Simulation summary

Crystal, Symmetry, Functional, Remark, Result, lab value
BaO, P4/nmm, r2SCAN+rVV10, doubtful: the cell is unstable against strain in DFT, elastic constant C11 70.39 GPa; elastic constant C12 121.7 GPa; elastic constant C13 10.23 GPa; elastic constant C33 64.44 GPa; elastic constant C44 16.33 GPa, -
Ti, Fm-3m, r²SCAN, -, volume 17 Å³ per atom, Ti (P63/mmc): volume 17.66 Å³/atom (diffraction)